Calculated properties

Task: estimate the MACE-MPA-0 (machine-learned potential) result for AgTlS (P-6m2).
Answer: Voigt–Reuss–Hill shear modulus 7.64 GPa, isotropic Young's modulus in the Voigt–Reuss–Hill (VRH) scheme 21.48 GPa, ν_VRH 0.406, isotropic aggregate VP 2.557 km/s, polycrystalline shear wave velocity 1.016 km/s and Debye characteristic temperature from elastic data 116.1 K

Q: What does HISS give for CsCO3 (R-3c)?
A: The Voigt–Reuss–Hill shear modulus is 3.71 GPa, the isotropic Young's modulus in the Voigt–Reuss–Hill (VRH) scheme is 10.11 GPa, the C11 is 21.79 GPa, the C12 is 9.85 GPa, the C13 is 10.37 GPa and the C33 is 12.22 GPa.

Q: What does Stillinger-Weber (force field) give for CdHg3Se3Te (Cm)?
A: The Voigt–Reuss–Hill shear modulus is 19.30 GPa, the isotropic Young's modulus in the Voigt–Reuss–Hill (VRH) scheme is 51.19 GPa, the maximum zone-centre vibrational frequency of the computational cell is 227.6 cm⁻¹, the ν_VRH is 0.326, the isotropic aggregate VP is 3.135 km/s and the polycrystalline shear wave velocity is 1.593 km/s.

Q: What does HSE give for CsNiH (Cmcm)?
A: The Voigt–Reuss–Hill shear modulus is 6.53 GPa, the isotropic Young's modulus in the Voigt–Reuss–Hill (VRH) scheme is 17.48 GPa, the ν_VRH is 0.339, the isotropic aggregate VP is 2.430 km/s, the polycrystalline shear wave velocity is 1.201 km/s and the Debye characteristic temperature from elastic data is 140.0 K.

Task: estimate the SevenNet-0 (machine-learned potential) result for LaYOs4 (F-43m).
Answer: Voigt–Reuss–Hill shear modulus 12.22 GPa, isotropic Young's modulus in the Voigt–Reuss–Hill (VRH) scheme 35.88 GPa, C11 195.2 GPa, C12 183.2 GPa, C44 19.62 GPa and ν_VRH 0.468

Task: estimate the MACE-MPA-0 (machine-learned potential) result for MoNi2 (C2/c).
Answer: Voigt–Reuss–Hill shear modulus 83.99 GPa, isotropic Young's modulus in the Voigt–Reuss–Hill (VRH) scheme 225.5 GPa, ν_VRH 0.342, isotropic aggregate VP 6.093 km/s, polycrystalline shear wave velocity 2.983 km/s and Debye characteristic temperature from elastic data 429.7 K

Task: estimate the PET-OMAD-S (machine-learned potential) result for LuAlB2O6 (R-3).
Answer: Voigt–Reuss–Hill shear modulus 82.00 GPa, isotropic Young's modulus in the Voigt–Reuss–Hill (VRH) scheme 209.1 GPa, C11 333.3 GPa, C12 102.9 GPa, C13 95.08 GPa and C33 192.2 GPa

Task: estimate the GGA-PBEsol result for Hg4MgZnSeTe5 (Cm).
Answer: Voigt–Reuss–Hill shear modulus 14.81 GPa, isotropic Young's modulus in the Voigt–Reuss–Hill (VRH) scheme 39.86 GPa, maximum zone-centre vibrational frequency of the computational cell 254.8 cm⁻¹, energy relative to the composition-weighted average of Hg4Zn2SeTe5 and Hg4Mg2SeTe5 in their Cm forms -10.28 meV per atom, ν_VRH 0.345 and isotropic aggregate VP 3.005 km/s

Q: What does SevenNet-l3i5 (machine-learned potential) give for CaTl2Br4 (C2/m)?
A: The Voigt–Reuss–Hill shear modulus is 6.30 GPa, the isotropic Young's modulus in the Voigt–Reuss–Hill (VRH) scheme is 16.40 GPa, the ν_VRH is 0.301, the isotropic aggregate VP is 2.090 km/s, the polycrystalline shear wave velocity is 1.115 km/s and the Debye characteristic temperature from elastic data is 112.4 K.

Task: estimate the SevenNet-0 (machine-learned potential) result for Sr3AlO (Pm-3m).
Answer: Voigt–Reuss–Hill shear modulus 21.65 GPa, isotropic Young's modulus in the Voigt–Reuss–Hill (VRH) scheme 54.84 GPa, C11 62.96 GPa, C12 27.23 GPa, C44 24.62 GPa and ν_VRH 0.267

Q: What does PET-OMAD-S (machine-learned potential) give for ZrTaSi (I4/mmm)?
A: The Voigt–Reuss–Hill shear modulus is 53.63 GPa, the isotropic Young's modulus in the Voigt–Reuss–Hill (VRH) scheme is 143.8 GPa, the energy relative to the P4/nmm phase is -16.22 meV per atom and the ν_VRH is 0.341.

Task: estimate the PET-OMat-S (machine-learned potential) result for In6N5As (P31m).
Answer: Voigt–Reuss–Hill shear modulus 45.08 GPa, isotropic Young's modulus in the Voigt–Reuss–Hill (VRH) scheme 117.7 GPa, C11 166.7 GPa, C12 73.51 GPa, C13 61.55 GPa and C33 183.9 GPa

Q: What does PET-OMat-S (machine-learned potential) give for LiInS2 (lithium indium sulfide) (R3m)?
A: The Voigt–Reuss–Hill shear modulus is 15.17 GPa, the isotropic Young's modulus in the Voigt–Reuss–Hill (VRH) scheme is 39.31 GPa, the C11 is 69.08 GPa, the C12 is 29.64 GPa, the C13 is 14.34 GPa and the C33 is 45.31 GPa.

Q: What does PET-OMAD-S (machine-learned potential) give for La2AuAl7 (P4mm)?
A: The Voigt–Reuss–Hill shear modulus is 31.94 GPa, the isotropic Young's modulus in the Voigt–Reuss–Hill (VRH) scheme is 83.84 GPa, the C11 is 101.3 GPa, the C12 is 57.49 GPa, the C13 is 56.60 GPa and the C33 is 131.0 GPa.

Task: estimate the MACE-MPA-0 (machine-learned potential) result for InAl2BAs4 (P3m1).
Answer: Voigt–Reuss–Hill shear modulus 26.77 GPa, isotropic Young's modulus in the Voigt–Reuss–Hill (VRH) scheme 71.23 GPa, C11 107.4 GPa, C12 57.95 GPa, C13 40.23 GPa and C33 139.2 GPa

Q: What does PET-OMat-S+D3(BJ) (machine-learned potential) give for Na4BaAs2 (R-3m)?
A: The Voigt–Reuss–Hill shear modulus is 19.38 GPa, the isotropic Young's modulus in the Voigt–Reuss–Hill (VRH) scheme is 47.58 GPa, the C11 is 64.30 GPa, the C12 is 18.45 GPa, the C13 is 13.30 GPa and the C33 is 47.30 GPa.

Q: What does PET-MAD-S 1.6 (machine-learned potential) give for SrCa2PbTeSe3 (Pm)?
A: The Voigt–Reuss–Hill shear modulus is 28.29 GPa, the isotropic Young's modulus in the Voigt–Reuss–Hill (VRH) scheme is 70.33 GPa, the maximum zone-centre vibrational frequency of the computational cell is 222.3 cm⁻¹, the energy relative to the composition-weighted average of SrCa2PbTe4 and SrCa2PbSe4 in their P2/m forms is 20.95 meV per atom, the ν_VRH is 0.243 and the isotropic aggregate VP is 4.019 km/s.

Task: estimate the MACE-MPA-0 (machine-learned potential) result for Ti2MoSb (P4/mmm).
Answer: Voigt–Reuss–Hill shear modulus 47.55 GPa, isotropic Young's modulus in the Voigt–Reuss–Hill (VRH) scheme 126.8 GPa, C11 215.6 GPa, C12 105.5 GPa, C13 82.80 GPa and C33 180.0 GPa

Task: estimate the SevenNet-0 (machine-learned potential) result for RbVSe2 (I-4m2).
Answer: Voigt–Reuss–Hill shear modulus 9.54 GPa, isotropic Young's modulus in the Voigt–Reuss–Hill (VRH) scheme 25.01 GPa, C11 39.01 GPa, C12 6.28 GPa, C13 17.73 GPa and C33 40.46 GPa

Q: What does HSE give for TaMoNiAl (F-43m)?
A: The Voigt–Reuss–Hill shear modulus is 93.90 GPa, the isotropic Young's modulus in the Voigt–Reuss–Hill (VRH) scheme is 243.6 GPa, the C11 is 333.5 GPa, the C12 is 133.7 GPa, the C44 is 90.11 GPa and the ν_VRH is 0.297.

Task: estimate the GGA-PBEsol result for Hg4SSe2Te (P-4m2).
Answer: Voigt–Reuss–Hill shear modulus 14.13 GPa, isotropic Young's modulus in the Voigt–Reuss–Hill (VRH) scheme 38.79 GPa, C11 76.38 GPa, C12 31.83 GPa, C13 45.13 GPa and C33 59.19 GPa

Task: estimate the PET-OMat-S (machine-learned potential) result for TaCo2Al (P4/mmm).
Answer: Voigt–Reuss–Hill shear modulus 80.90 GPa, isotropic Young's modulus in the Voigt–Reuss–Hill (VRH) scheme 212.6 GPa, C11 276.5 GPa, C12 136.3 GPa, C13 152.3 GPa and C33 281.1 GPa

Q: What does PET-OMat-S (machine-learned potential) give for In4P3Sb (I-42m)?
A: The Voigt–Reuss–Hill shear modulus is 28.10 GPa, the isotropic Young's modulus in the Voigt–Reuss–Hill (VRH) scheme is 71.22 GPa, the C11 is 76.40 GPa, the C12 is 38.63 GPa, the C13 is 38.72 GPa and the C33 is 73.91 GPa.

Q: What does GGA-PBEsol give for Ga6As5Sb (Pmm2)?
A: The Voigt–Reuss–Hill shear modulus is 39.76 GPa, the isotropic Young's modulus in the Voigt–Reuss–Hill (VRH) scheme is 98.80 GPa, the ν_VRH is 0.243, the empirical Vickers hardness estimate is 6.003 GPa, the isotropic aggregate VP is 4.669 km/s and the polycrystalline shear wave velocity is 2.722 km/s.

Q: What does PET-OMAD-S (machine-learned potential) give for TiNb3B4 (Pmm2)?
A: The Voigt–Reuss–Hill shear modulus is 171.8 GPa, the isotropic Young's modulus in the Voigt–Reuss–Hill (VRH) scheme is 409.1 GPa, the ν_VRH is 0.190, the isotropic aggregate VP is 8.029 km/s, the polycrystalline shear wave velocity is 4.965 km/s and the Debye characteristic temperature from elastic data is 732.7 K.

Q: What does MACE-MPA-0 (machine-learned potential) give for BaSr2SnN (P4/mmm)?
A: The Voigt–Reuss–Hill shear modulus is 22.81 GPa, the isotropic Young's modulus in the Voigt–Reuss–Hill (VRH) scheme is 55.20 GPa, the C11 is 55.75 GPa, the C12 is 19.08 GPa, the C13 is 18.92 GPa and the C33 is 60.15 GPa.

Q: What does GGA-PBEsol give for BeHg6Se5Te2 (R3m)?
A: The Voigt–Reuss–Hill shear modulus is 15.32 GPa, the isotropic Young's modulus in the Voigt–Reuss–Hill (VRH) scheme is 41.72 GPa, the C11 is 72.33 GPa, the C12 is 38.12 GPa, the C13 is 36.60 GPa and the C33 is 88.04 GPa.

Q: What does Stillinger-Weber (force field) give for Cd3HgS3Te (Pmm2)?
A: The Voigt–Reuss–Hill shear modulus is 29.19 GPa, the isotropic Young's modulus in the Voigt–Reuss–Hill (VRH) scheme is 74.67 GPa, the ν_VRH is 0.279, the isotropic aggregate VP is 4.023 km/s, the polycrystalline shear wave velocity is 2.227 km/s and the Debye characteristic temperature from elastic data is 246.7 K.

Q: What does MACE-MPA-0 (machine-learned potential) give for Sc3MoSn2N2 (P3m1)?
A: The Voigt–Reuss–Hill shear modulus is 64.97 GPa, the isotropic Young's modulus in the Voigt–Reuss–Hill (VRH) scheme is 163.1 GPa, the C11 is 196.0 GPa, the C12 is 74.75 GPa, the C13 is 63.52 GPa and the C33 is 202.2 GPa.

Q: What does PET-OMat-S (machine-learned potential) give for NaLi2BiBr6 (R3)?
A: The Voigt–Reuss–Hill shear modulus is 7.93 GPa, the isotropic Young's modulus in the Voigt–Reuss–Hill (VRH) scheme is 20.73 GPa, the C11 is 30.69 GPa, the C12 is 13.01 GPa, the C13 is 10.72 GPa and the C33 is 30.75 GPa.

Task: estimate the GFN1-xTB (tight binding) result for GaAl3P3Sb (Cm).
Answer: Voigt–Reuss–Hill shear modulus 31.77 GPa, isotropic Young's modulus in the Voigt–Reuss–Hill (VRH) scheme 82.94 GPa, ν_VRH 0.305, empirical Vickers hardness estimate 4.797 GPa, isotropic aggregate VP 5.790 km/s and polycrystalline shear wave velocity 3.065 km/s

Task: estimate the PET-OMAD-S (machine-learned potential) result for Ti3Al (trititanium aluminide) (Pmmn).
Answer: Voigt–Reuss–Hill shear modulus 58.99 GPa, isotropic Young's modulus in the Voigt–Reuss–Hill (VRH) scheme 150.4 GPa, energy relative to the P63/mmc phase 10.29 meV per atom, ν_VRH 0.275, isotropic aggregate VP 6.591 km/s and polycrystalline shear wave velocity 3.672 km/s
When Ti3Al (P63/mmc) is measured, the shear modulus is 59 GPa, the Young's modulus is 145 GPa (polycrystal, 298 K, stoichiometric binary) and the Poisson's ratio is 0.31 (polycrystal, 298 K).